Computed values

C2H8N2 (P21/c), at 2 GPa; PET-OMAD-S+D3(BJ) (machine-learned potential); V/N 5.9 Å³ per atom [lab value: C2H8N2 (P21/c) at ambient pressure: volume = 6.74 Å³/atom (296 K, diffraction)]
CdHg4SeTe4 (Imm2); SevenNet-l3i5 (machine-learned potential); formation energy -0.24 eV/atom
B2S2O9 (C2), +0.5% biaxial strain in the (001) plane; HSE06+D3; longest O–X distance (X = first-shell neighbor) 1.511 Å; out-of-plane strain ε_⊥ for the (001) orientation -0.353 %
Co2NiAl4 (R-3m); MACE-MPA-0 (machine-learned potential); softest optical mode frequency at q = 0 (negative if unstable) 132.7 cm⁻¹
AuGe4 (Ccce), +1.2% biaxial strain in the (010) plane; HSE06; V/N 19.1 Å³ per atom
Li3VO4 (P2/c); mBJ; calculated lowest direct bandgap 3.129 eV [lab value: Li3VO4 (Pmn21): optical gap = 3.87 eV (single crystal, UV-visible transmission edge)]
RhNi4 (I4/mmm), +1% biaxial strain in the (001) plane; r²SCAN; DOS near E_F (about ±0.2 eV) 1.152 states/eV per atom; near-E_F spin polarization -70.22 %; maximum site-projected spin moment 0.877 μ_B; orbital magnetic moment of the most magnetic element 0.061 μ_B; total energy per atom referenced to zero strain 2.125 meV/atom; ⟨σ_∥⟩ (tension positive) 2.691 GPa
Fe8Co4PbGe3 (P-43m); PBEsol (remark: without LO-TO splitting); ω_max(Γ) 304 cm⁻¹
CrBiO3 (Pm-3m), on the lattice of TiBiO3; HSE06; maximum site-projected spin moment 2.555 μ_B [lab value: unstrained CrBiO3 (monoclinic distorted perovskite, C2/c): ordered moment = 2.55 μB (powder, for Cr, neutron diffraction)]
InN (P42/mnm); r²SCAN; G_Hill 47.45 GPa; E_VRH 126.9 GPa; second-order elastic constant C11 166.0 GPa; second-order elastic constant C12 98.76 GPa; second-order elastic constant C13 104.0 GPa
ScRhH6 (R-3m); PBEsol; calculated E_gap 0.00 eV
15R-SiC (R3m), +1.6% uniaxial strain along [1-100], other dimensions held; mBJ; electron band mass 0.38 m_e [lab value: unstrained SiC (15R, R3m): electron mass = 1 m_e]
WAs2 (Cmc21), -1.5% uniaxial strain along [001]; PET-MAD-S 1.6 (machine-learned potential); V/N 17.1 Å³ per atom
SrSn2Te3 (Immm); PET-OMat-S (machine-learned potential); formation energy -0.76 eV/atom
CaSnC2O6 (R-3); r²SCAN; absorption edge at α = 10 μm⁻¹ 4.000 eV; reflectance (589 nm) 10.49 %; refractive index at a wavelength of 589 nm 1.958; extinction coefficient at 589 nm 0.000; refractive index at a wavelength of 193 nm 2.106; extinction coefficient at 193 nm 0.544
Lu3FeO6 (Cmc21), on the lattice of La3FeO6; LAK; net magnetic moment μ 0.50 μB/atom
BaAlTe2F (P4/mmm); PBEsol; second-order elastic constant C33 96.53 GPa; second-order elastic constant C44 33.93 GPa; Poisson's ratio (Voigt–Reuss–Hill average) 0.242; polycrystalline longitudinal sound velocity 4.112 km/s; polycrystalline transverse sound velocity 2.397 km/s; θ_D from the mean sound velocity 269.3 K
Na3Mn2BiO6 (C2); PBEsol; formation energy -1.57 eV/atom
TeAsI (C2/m); PBEsol+D3(BJ) (remark: doubtful: it includes the strain energy of another functional's geometry); formation energy -0.28 eV/atom
Cd5S4Se (I4/m), -2% uniaxial strain along [001]; r²SCAN; absorption edge at α = 10 μm⁻¹ 2.801 eV; reflectance (589 nm) 27.67 %; refractive index at a wavelength of 589 nm 3.220; extinction coefficient at 589 nm 0.017; refractive index at a wavelength of 193 nm 1.560; extinction coefficient at 193 nm 1.882
hexagonal Mn5Ge3 (P63/mcm), +1.2% biaxial strain in the (0001) plane; r²SCAN; net magnetic moment μ 1.84 μB/atom [lab value: unstrained Mn5Ge3 (Mn5Si3 type, P63/mcm): saturation moment per atom = 1.56 μB]
ZrRuCo4 (F-43m), -1% biaxial strain in the (001) plane; r²SCAN; DOS near E_F (about ±0.2 eV) 0.952 states/eV per atom; near-E_F spin polarization -51.20 %; maximum site-projected spin moment 1.723 μ_B
Ta2VSnSe8 (P3m1), -3% uniaxial strain along [11-20]; optB88-vdW; net magnetic moment μ 0.09 μB/atom
TaNbAs2 (Pc), on the lattice of TaNbP2; r²SCAN; mean nearest-neighbor separation 2.535 Å; average distance from the As site to its 6 nearest neighbors 2.537 Å